DFT-HSE06 gives MgAl₂SiO₆ in R3 a calculated smallest direct gap of 8.028 eV and a hole mass (harmonic mean over directions) of 2.251 m_e.

HSE06+D3 predicts that AgH₄WNS₄ in I4̄ has a calculated smallest direct gap of 2.843 eV and a median energy of the optical transitions of 6.311 eV.

HSE06+D3 predicts that C₁₀H₅ClO₃ in P1̄ has a calculated smallest direct gap of 4.056 eV.

optB88-vdW gives TlInF₂ in Amm2 a calculated smallest direct gap of 1.465 eV.

r2SCAN+rVV10 predicts that Hf4SnS4Se6 in P3m1 (+1% uniaxial strain along [1-100]) has a calculated smallest direct gap of 1.306 eV.

HISS+SOC gives Cs₂O (dicesium oxide) in R3̄m (using the Rb₂O cell parameters) (remark: doubtful: it relaxed to a cell whose proportions differ from the given one's by over 8%) a calculated smallest direct gap of 3.739 eV.

DFT-r2SCAN predicts that ZnBAsO5 in P3121 has a calculated smallest direct gap of 2.546 eV.

DFT-HSE06 predicts that Cu2SiSe3 in Cc (+0.75% biaxial strain in the (010) plane) has a calculated smallest direct gap of 1.382 eV.

DFT-HSE06 predicts that Ca2ZnNSb in P21/m (-0.5% biaxial strain in the (100) plane) has a calculated smallest direct gap of 1.409 eV, an energy relative to the unstrained cell of 0.410 meV/atom and a mean in-plane stress, positive in tension of -0.536 GPa.

revPBE0 gives Ga₂AlPAs₂ in P3m1 (under 3 GPa pressure) a calculated smallest direct gap of 2.822 eV.

DFT (LDA) gives AgPbOBr in P4/nmm (at 1 GPa) a calculated smallest direct gap of 0.212 eV.

DFT-HSE06 gives Rb₂LiAsF₆ in Fm3̄m ([001] axis strained uniaxially by -3.6%) a calculated smallest direct gap of 6.269 eV, a hole mass (harmonic mean over directions) of 2.281 m_e, an energy relative to the unstrained cell of 1.400 meV/atom and a uniaxial stress, positive in tension of -0.928 GPa.

WC gives Ga₂SeTe₂ in Imm2 a calculated smallest direct gap of 0.990 eV. In the lab, Ga2SeTe2 (defect zincblende with ordered vacancy planes, F-43m) shows a band gap of 1.22 eV (optical transmission and reflectance).

DD-r2SCANH predicts that SbNO₂F₆ in Cmmm (under 4 GPa pressure) has a calculated smallest direct gap of 9.781 eV and a median energy of the optical transitions of 18.43 eV.

DD-RSH-CAM gives Mg2GaAl3O8 in R3m (-2.4% biaxial strain in the (10-10) plane) a calculated smallest direct gap of 7.878 eV.

DFT-HSE06 predicts that MgBe2Zn2S5 in R3m (-3% biaxial strain in the (10-10) plane, other dimensions held) has a calculated smallest direct gap of 4.272 eV, an energy relative to the unstrained cell of 22.67 meV/atom and a mean in-plane stress, positive in tension of -6.466 GPa.

HSE06+D3(BJ) gives C6H4ClN3 in P-1 a calculated smallest direct gap of 3.661 eV.

DD-RSH-CAM predicts that Li₂PtH₆ (lithium hexahydridoplatinate(IV)) in Fm3̄m ([110] axis strained uniaxially by +2%) has a calculated smallest direct gap of 6.324 eV.

DFT-HSE06 gives BaBi2Al2O7 in R32 (-3% uniaxial strain along [0001], other dimensions held) a calculated smallest direct gap of 4.713 eV, an energy relative to the unstrained cell of 4.955 meV/atom and a uniaxial stress, positive in tension of -2.683 GPa.

DFT-HSE06 predicts that Cd₂Hg₄Se₃S₃ in P1 (+2% (010) biaxial strain) has a calculated smallest direct gap of 0.524 eV, an energy relative to the unstrained cell of 6.134 meV/atom and a mean in-plane stress, positive in tension of 1.901 GPa.

DFT-HSE06 gives BaAl₄O₇ in C2/c ([001] axis strained uniaxially by +1.2%) a calculated smallest direct gap of 5.502 eV, an energy relative to the unstrained cell of 0.948 meV/atom and a uniaxial stress, positive in tension of 2.010 GPa.

GW (G0W0 from r2SCAN) predicts that wurtzite cadmium monosulfide has a calculated smallest direct gap of 2.433 eV. When CdS (P63mc) is measured, the band gap is 2.58 eV (at 1.3 K).

DFT-HSE06 predicts that Ag2Li2TiS4 in I-42m has a calculated smallest direct gap of 3.228 eV and a median energy of the optical transitions of 5.923 eV.

r2SCAN-L predicts that ordered Ba₂.₅Sr₀.₅Ti₂O₇ in Amm2 (under 3 GPa pressure) has a calculated smallest direct gap of 2.067 eV.